crystal & symmetry & case & functional & remark & result & observed \\
\hline
CdCsErTe3 & Cmcm, orthorhombic & - & HSE06 hybrid DFT & doubtful & calculated band-gap energy 2.05 eV & - \\
V7Cr & I4/mmm & - & DFT (PBEsol) & - & bulk modulus K 206 GPa & - \\
monoclinic aluminium niobate & - & - & DFT (PBEsol) & - & volume per atom 11.7 Å3/atom & - \\
Ti3Mo5 & P4/mmm & - & EAM (force field) & - & volume per atom 16.2 Å3/atom & - \\
AsO6SrTa & P312, trigonal & - & DFT (PBEsol) & without LO-TO splitting & top zone-centre optical mode 748 1/cm & - \\
C10H4P2S2 & P21/c, monoclinic & - & HSE06+D3(BJ) & doubtful: the k-mesh, or the interpolation on it, may be too coarse & electronic density of states near the Fermi level (within about 0.4 eV) 0.093 states/eV per atom & - \\
CMgZn & P42/mmc, tetragonal & - & DFT-LDA & doubtful: it includes the strain energy of another functional's geometry & total energy with respect to the F-43m-ordered phase 85.36 meV atom⁻¹ & - \\
B2 zinc(II) oxide & - & - & HSE06 hybrid DFT & doubtful & calculated band-gap energy 0.80 eV & ZnO (phase not stated): band gap 3.37 eV (bulk literature value) \\
C20H17ClN2O4 & P1 & at 1.5 GPa & PET-OMat-S+D3(BJ) (machine-learned potential) & - & volume per atom 9.0 Å3/atom & C20H17ClN2O4 (P1) at ambient pressure: volume 10.29 Å³/atom (296 K, diffraction) \\
CuWSe4 & P2/c & - & DFT (PBEsol) & without LO-TO splitting & top zone-centre optical mode 244 1/cm & - \\
Ca2Ru2Zn & Immm, orthorhombic & - & r2SCAN meta-GGA & - & calculated band-gap energy 0.00 eV & - \\
C2N4O4S3 & C2/c, monoclinic & ε_biax = -2% in the (001) plane & r²SCAN+D3(BJ) & - & conduction-band effective mass 2.73 m_e & - \\
HgZn3S3Te & R3m & - & HSE06 hybrid DFT & doubtful: it includes the strain energy of another functional's geometry & heat of formation -0.63 eV/atom & - \\
AgI3 & R-3m, rhombohedral & - & MS0 & - & volume per atom 39.7 Å3/atom & - \\
Fe3Mn2Tl4 & P-3m1, trigonal & at 12 GPa & PBEsol+SOC & - & magnetic moment 1.48 μB per atom & - \\
SnCdTeSe & P4/mmm & at 1 GPa & DFT-LDA & - & electronic density of states near the Fermi level (within about 0.2 eV) 0.181 states/eV per atom; ⟨v_F⟩ 7.614 10⁵ m/s & - \\
CaCu2S2 & P-3m1 & - & LDA+U & - & reciprocal of the direction-averaged inverse hole effective mass 0.395 m_e & - \\
Co4Ru3Sn2 & P-3m1, trigonal & - & OFR2 & not the ground state & magnetic moment 0.45 μB per atom & - \\
CCdZr2 & P63/mmc, hexagonal & - & BEEF-vdW & - & volume per atom 18.6 Å3/atom & - \\
CoNb & Pnma, orthorhombic & - & DFT-LDA & - & calculated band-gap energy 0.00 eV & - \\
GaRu2Zn & I4/mmm, tetragonal & - & SCAN+rVV10 & - & electronic density of states near the Fermi level (within about 0.4 eV) 0.880 states/eV per atom & - \\
KPb2RbSb2 & P3m1, trigonal & - & r2SCAN meta-GGA & doubtful & conduction-band effective mass 0.47 m_e & - \\
AgInP2SeS5 & P1 & - & TASK & - & reciprocal of the direction-averaged inverse hole effective mass 1.131 m_e & - \\
FePd8 & I4/mmm, tetragonal & ISPIN = 1 & MS1 & - & electronic density of states near the Fermi level (within about 0.4 eV) 1.471 states/eV per atom & - \\
O7PbSr3Ti & I4mm, tetragonal & - & HSE06 hybrid DFT & - & ρ 6.130 g/cc; average distance from each atom to its closest neighbor 2.136 angstrom; a 4.074 angstrom; cell parameter along the c axis 20.56 angstrom; mean bond length between the Pb site and its 6 nearest neighbours 2.079 angstrom & - \\
Mg4RhHg2Ag & R-3m & - & SCAN & doubtful: it includes the strain energy of another functional's geometry & heat of formation -0.39 eV/atom & - \\
C6H10BrNPbS2 & P-1, triclinic & - & DD-PBE0 & - & calculated smallest direct gap 4.985 eV & - \\
Co3CuNi3 & Cm, monoclinic & - & GAM & doubtful: it includes the strain energy of another functional's geometry & heat of formation 0.06 eV/atom & - \\
C2H8Cl2N4O2Zn & P-1 & - & HSE06+D3 & - & a 6.180 angstrom; b 6.763 angstrom; cell parameter along the c axis 11.48 angstrom; ρ 1.973 g/cc; average distance from each atom to its closest neighbor 1.243 angstrom & a = 6.275, b = 6.835 Å (X-ray structure analysis, on the paper's own axes) \\
BeZnSi2As4 & I-42m & - & r2SCAN meta-GGA & - & reciprocal of the direction-averaged inverse hole effective mass 0.213 m_e; 50th-percentile optical transition energy 4.535 eV & - \\
BeCu2PbTe4 & C2, monoclinic & - & DFT (PBEsol) & - & a 8.468 angstrom; b 12.07 angstrom; cell parameter along the c axis 5.994 angstrom; ρ 6.535 g/cc; average distance from each atom to its closest neighbor 2.532 angstrom & - \\
N3Ni4 & I4/mmm, tetragonal & - & DFT (PBEsol) & - & ρ 7.755 g/cc; average distance from each atom to its closest neighbor 1.950 angstrom; a 3.902 angstrom; cell parameter along the c axis 7.785 angstrom; average distance from the Ni site to the atoms in its nearest-neighbour shell 1.967 angstrom & - \\